- Cu2SeBr2 (Pmmm), at 1 GPa: r2SCAN+D3(BJ) cell volume per atom 24.7 Å³/atom
- FeCo$_{2}$Ni intermetallic (P4/mmm): vdW-DF-C09 mean density of states in a window of roughly ±0.2 eV centred on E$_{F}$ 0.963 states/eV per atom, average band velocity magnitude at E$_{F}$ 3.207 10⁵ m/s, spin polarization near E$_{F}$ -60.81 %, largest local spin magnetic moment μ$_{spin}$ 2.688 μB
- ordered CuIn$_{0.25}$Ga$_{0.75}$O$_{2}$ (P-3m1), sheared by +1.5% between the [11-20] and [0001] axes: DFT-PBEsol (remark: doubtful) reciprocal of the direction-averaged inverse hole effective mass 3.183 m_e
- trigonal Se (P3121): r2SCAN+D3(BJ) relative energy vs. the P3221 polymorph 0.00 meV per atom
- CoZn intermetallic (P-6m2), under biaxial strain of +2.25% in the (0001) plane, other dimensions fixed: WC computed band gap 0.00 eV
- TiBiFe2O6 (R3), under biaxial strain of +2% in the (0001) plane: DFT-PBEsol (remark: doubtful: the average over energy may be far from the value at the Fermi level itself, and can even change the other way) mean density of states in a window of roughly ±0.2 eV centred on E$_{F}$ 0.769 states/eV per atom
- BN (boron nitride) (P6$_{3}$/mmc), biaxially strained by -1% in the (0001) plane: r2SCAN+rVV10 strain energy per atom 6.416 meV per atom, mean in-plane stress σ$_{∥}$ (positive = tensile) -11.85 GPa
- ordered RbCl$_{0.75}$Br$_{0.25}$ (Pmmm): DFT (LDA) ΔE$_{f}$ -2.08 eV atom⁻¹
- ordered LiTa$_{0.5}$Nb$_{0.5}$O$_{3}$ (R-3): DFT-PBE unit-cell edge length a 5.210 Å, cell length c 13.85 Å, theoretical density 5.870 g/cm³, ⟨d$_{NN}$⟩ 1.998 Å, shortest Ta–neighbor distance in the first coordination shell 1.999 Å, maximum distance from Ta to its first-shell neighbors 1.999 Å
- ordered Mg$_{2}$Sn$_{0.5}$Si$_{0.5}$O$_{4}$ (F-43m): PBE+D3(BJ) cell volume per atom 10.5 Å³/atom
- chromium iron oxide (CrFeO$_{3}$) (R3c), biaxially strained by +2% in the (0001) plane: DFT-PBE computed smallest direct gap 0.599 eV [experimental value: unstrained CrFeO3 (alloy, R-3c): band gap = 1.67 eV (diffuse reflectance at room temperature)]
- AlInGa4P4As2 (Cm), under biaxial strain of +1% in the (100) plane: GFN1-xTB (tight binding) cell volume per atom 23.2 Å³/atom
- Pb2TiSnO6 (P4/mmm): MACE-MPA-0 (machine-learned potential) (remark: without LO-TO splitting) highest-frequency Γ mode without LO–TO splitting 725 cm⁻¹
- ScOBiS$_{2}$ (P4/nmm): PBE+D3(BJ) (remark: doubtful: the k-points may have missed a band edge, or a crossing of bands) conduction-band effective mass 0.22 m_e
- cinnabar-type mercury(II) selenide (P3$_{2}$21): PET-OMat-S (machine-learned potential) compression modulus 12 GPa [experimental value: HgSe (zincblende, F-43m): bulk modulus = 51.7 GPa]
- orthorhombic barium indium oxide: SevenNet-0+D3(BJ) (machine-learned potential) ΔE$_{f}$ -2.18 eV atom⁻¹
- Zr$_{6}$CoAl$_{2}$ intermetallic (P-62m), uniaxial [11-20] strain of +4.5%: EAM (force field) (remark: doubtful: it relaxed to a cell whose proportions differ from the given one's by over 8%) strain energy per atom 7.874 meV per atom, uniaxial stress σ (positive in tension) 2.464 GPa
- ordered W$_{0.5}$Mo$_{0.5}$Te$_{2}$, sheet, -0.8% in-plane biaxial strain: Stillinger-Weber (force field) strain energy per atom 1.586 meV per atom, mean in-plane stress (σ$_{xx}$ + σ$_{yy}$)/2 (negative in compression) -0.872 N/m
- Ca$_{2}$CoGa$_{3}$ intermetallic (Fmmm): DFT-PBE unit-cell edge length a 7.371 Å, length of lattice vector b 8.879 Å, cell length c 15.33 Å
- ordered Sn$_{0.5}$Ge$_{0.5}$Se (Pmc2$_{1}$): rev-vdW-DF2 maximum distance from Sn to its first-shell neighbors 2.841 Å
- K2BaMgP2O8 (P-3m1), -0.5% biaxial strain in the (0001) plane: DFT (r2SCAN) strain energy per atom 0.655 meV per atom, mean in-plane stress σ$_{∥}$ (positive = tensile) -1.193 GPa
- calcium cadmium zinc oxide (CaCdZnO$_{3}$) (P3m1), biaxially strained by -4.5% in the (0001) plane: DFT-PBEsol out-of-plane strain ε$_{⊥}$ for the (0001) orientation 4.611 %
- LiTi3Se6 (P-3m1), -1.2% biaxial strain in the (0001) plane: PBE+D3(BJ) mean density of states in a window of roughly ±0.2 eV centred on E$_{F}$ 0.407 states/eV per atom, strain energy per atom 2.711 meV per atom, mean in-plane stress σ$_{∥}$ (positive = tensile) -1.779 GPa
- ordered NbW$_{0.5}$Mo$_{0.5}$Se$_{4}$ (Pmm2), uniaxial [001] strain of -0.75%: PBE+D3(BJ) computed band gap 0.00 eV
- FePtNi6 (P4/mmm), -4.5% biaxial strain in the (001) plane: DFT (LDA) mean density of states in a window of roughly ±0.2 eV centred on E$_{F}$ 1.315 states/eV per atom, spin polarization near E$_{F}$ -56.69 %, largest local spin magnetic moment μ$_{spin}$ 2.642 μB
- KNaInHg intermetallic (P4/nmm): DFT-PBE mean density of states in a window of roughly ±0.2 eV centred on E$_{F}$ 0.586 states/eV per atom
- lithium iron oxide (Li$_{2}$FeO$_{2}$) (P-3m1): DFT-PBEsol theoretical density 3.962 g/cm³, ⟨d$_{NN}$⟩ 1.938 Å, unit-cell edge length a 3.070 Å, cell length c 5.224 Å, ⟨d⟩ from the Fe site to its 6 NNs 2.178 Å
- cobalt telluride (Co$_{2}$Te$_{3}$) (R-3): PBE+D2 cell volume per atom 20.6 Å³/atom
- Y$_{3}$NTe$_{3}$ (P-62m): DFT-PBE (remark: without LO-TO splitting) highest-frequency Γ mode without LO–TO splitting 609 cm⁻¹
- TiSiO$_{4}$ (titanium orthosilicate) (Cmmm), fixed SnSiO$_{4}$ cell: DFT (LDA) compression modulus 183 GPa
- lithium nickel silver oxide (Li$_{3}$Ni$_{3}$AgO$_{8}$) (R-3m), under biaxial strain of +3% in the (0001) plane, other dimensions fixed: DFT-PBEsol magnetization M 0.20 μ_B/atom
- ReGa$_{2}$ intermetallic (P6$_{3}$/mmc): PET-OMat-S (machine-learned potential) cell volume per atom 16.5 Å³/atom